Computed values

We ran DFT (r2SCAN) on Mg2CdZn2S5 (space group #119) and found that its unit-cell parameter a is 3.945 Å, its lattice parameter c is 28.12 Å, its crystallographic density D_x is 3.430 g/cm^3, its avg. NN distance r_NN is 2.406 Å, its shortest center-to-vertex distance in the Cd coordination polyhedron is 2.528 Å and its d_max from Cd to its first coordination shell is 2.528 Å. We ran DFT (PBEsol) on NaRbBi2Se4 (space group #5) and found that its cell volume per atom is 31.1 A^3/atom. When BaCdPt2In (space group #22) is calculated with DFT (PBEsol) (remark: doubtful: it relaxed to a cell whose proportions differ from the given one's by over 8%), the E_f is -0.59 eV atom⁻¹. We ran DFT-LDA on Sr3Se2Te (space group #164) (at the lattice parameters of Ba3Se2Te) and found that its calculated bandgap energy is 1.89 eV. We ran HLE17 on MgZn3SeTe3 (space group R3m) and found that its average electron effective mass is 0.16 m₀. We ran DFT (PBEsol) on rock-salt scandium monoselenide (space group #225) (biaxially strained by +0.75% in the (110) plane) (remark: without LO-TO splitting) and found that its maximum zone-center phonon frequency (no LO-TO splitting) is 246 cm-1. When LaRhSi3 (space group #42) is calculated with DFT-LDA, the DOS near E_F (about ±0.4 eV) is 0.345 states/eV per atom. We ran PBEsol+DMFT on HfNbP2 (space group R3m) and found that its calculated bandgap energy is 0.00 eV. We ran DFT-LDA on discandium carbide (Sc2C) (space group #164) (+1% equibiaxial strain in (0001), other strain components zero) and found that its DOS near E_F (about ±0.2 eV) is 0.997 states/eV per atom and its average Fermi velocity is 2.020 10⁵ m/s. In experiments on unstrained Zn2GeO4 (R-3), the highest zone-centre phonon is 802 cm⁻¹ (micro-Raman). When Zn2GeO4 (space group Imma) (on the lattice of Zn2ZrO4) is calculated with DFT (PBEsol) (remark: without LO-TO splitting), the maximum zone-center phonon frequency (no LO-TO splitting) is 579 cm-1. We ran HSEsol+SOC on MgZn4S4Te (space group #160) (at the lattice parameters of CdZn4S4Te) and found that its calculated bandgap energy is 0.74 eV. When Na2Zn2PAs (space group #187) is calculated with DFT (PBEsol) (remark: doubtful), the static dielectric constant κ is 18.9.